First-principles data

Ba2CrNbO6 (Fm-3m) by HSE06 hybrid DFT (remark: not the ground state) => lattice parameter along the a axis 8.028 Å, ρ_calc 6.619 g/cc, mean distance to the closest neighbouring atom 2.163 Å, average distance between Ba and its 12 nearest neighbours 2.838 Å [experimental value: a = 8.055 Å (powder, Rietveld refinement)]